Computed values

According to HSE06@PBE, Sr3Pb3Nb4S16 (space group C2/m, no. 12) has a calculated band gap of 2.48 eV. According to GW (G0W0@PBE), t-HfO2 (at 3 GPa) has a calculated band gap of 6.34 eV. When HfO2 (phase not stated) at ambient pressure is measured, the band gap is 5.8 eV (approximate). According to HSE06@PBE, SnGeO4 (space group Cmmm, no. 65) (uniaxial ε_[100] = +1.6%, ε⊥ = 0) has a calculated band gap of 2.14 eV. According to optB88-vdW, YScO3 (space group R-3c, no. 167) (at 1.5 GPa) has a calculated band gap of 3.82 eV. When YScO3 (amorphous) is measured, the band gap is 6.0 eV (film). According to WC, Ba3HfTi2O9 (space group Amm2, no. 38) has a calculated band gap of 2.53 eV. At the HSE06+D3(BJ) level, a sheet of BiSbN2F2 (on the lattice of BiAsN2F2) shows a calculated band gap of 2.55 eV. At the r²SCAN+rVV10 level, Se (space group Pmma, no. 51) shows a calculated band gap of 0.00 eV. Experiment gives Se (P3121) a band gap of 1.86 eV. At the PBE level, rock-salt MgO (+1.6% isotropic strain within the (001) plane) shows a calculated band gap of 4.52 eV. As measured, unstrained MgO (Fm-3m) has a band gap of 7.8 eV. At the HSE06@PBE level, InGaO3 (space group R3c, no. 161) shows a calculated band gap of 3.32 eV. Experimentally, InGaO3 (β-Ga2O3 type, C2/m) has a band gap of 3.3 eV (approximate). According to HSE06@PBE, Ba2MgCl4I2 (space group I4/mmm, no. 139) (at 0.5 GPa) has a calculated band gap of 4.60 eV. According to LDA (VWN), Mg2ZnO3 (space group I4/mmm, no. 139) ([100] axis strained uniaxially by +0.8%) has a calculated band gap of 2.40 eV. According to PBE+D3, InGa3Al2N6 (space group P-4m2, no. 115) (+3% isotropic strain within the (001) plane) has a calculated band gap of 1.44 eV.